First-principles data

We ran r2SCANh on Na2W2O7 (C2) and found that its calculated Eg (with SOC) is 3.92 eV and its E_compound − E_competing phases is 30 meV atom⁻¹.
We ran derived from HSE06 and from r2SCAN's bands fitted to HSE06's (with spin-orbit coupling) on GaPON2 (P21) (temperature: 300, bands: hse06, carriers: electrons, doping: 19) and found that its calculated Eg (with SOC) is 5.65 eV.
We ran HSE06+D3 on GaSeCl (P-3m1) and found that its calculated Eg (with SOC) is 3.14 eV and its E_compound − E_competing phases is 23 meV atom⁻¹.
We ran DFT-HSE06 on TlBa2BiTi4O12 (Amm2) and found that its calculated Eg (with SOC) is 2.82 eV.
When ordered In0.5Al0.5Sb (I-42d) (temperature: 300, carriers: electrons, doping: 19) is calculated with r2SCAN's bands with HSE06's correction to the gap (with spin-orbit coupling), the calculated Eg (with SOC) is 1.13 eV.
We ran DFT-HSE06 on CoHf3Ti3TaO16 (P1) and found that its calculated Eg (with SOC) is 3.71 eV.
When rutile GeO2 (P42/mnm) is calculated with derived from HSE06 and from r2SCAN's bands fitted to HSE06's (with spin-orbit coupling), the calculated Eg (with SOC) is 3.74 eV. Experiment gives GeO2 (P42/mnm) a band gap of 4.68 eV (rutile, 10 K, optical absorption).
We ran DFT-HSE06 on MnGe7O16 (Cmmm) and found that its calculated Eg (with SOC) is 3.21 eV and its E_compound − E_competing phases is 1 meV atom⁻¹.
We ran r2SCANh on HgTi2O5 (P-1) and found that its calculated Eg (with SOC) is 3.93 eV and its E_compound − E_competing phases is 16 meV atom⁻¹.
We ran HSEsol on La2YTa2SbO12 (C2/c) and found that its calculated Eg (with SOC) is 5.13 eV, its calculated density is 7.43 g/cm3 and its E_compound − E_competing phases is 35 meV atom⁻¹.
When ordered In0.125Al0.875N (Cm) is calculated with DFT-HSE06, the calculated Eg (with SOC) is 4.56 eV, the calculated density is 3.94 g/cm3 and the E_compound − E_competing phases is 54 meV atom⁻¹.
When LiZr2RhIrCuSn2 (R3m) (temperature: 600, carriers: holes, doping: 19) is calculated with r2SCAN's bands with HSE06's correction to the gap (with spin-orbit coupling), the calculated Eg (with SOC) is 0.95 eV.
We ran DFT-HSE06 on Li2MgHfNb2W3O18 (P1) and found that its calculated Eg (with SOC) is 4.43 eV.
We ran derived from HSE06 and from r2SCAN's bands fitted to HSE06's (with spin-orbit coupling) on Ca4SbBr5 (C2/m) and found that its calculated Eg (with SOC) is 1.97 eV.
When V2O5 (P4/n) (temperature: 900, carriers: electrons, doping: 19) is calculated with r2SCAN's bands with HSE06's correction to the gap (with spin-orbit coupling), the calculated Eg (with SOC) is 2.70 eV. When V2O5 (Pmmn) is measured, the band gap is 2.2 eV (indirect).
We ran DFT-HSE06 on La2LuYTi4O10S4 (Amm2) and found that its calculated Eg (with SOC) is 1.81 eV.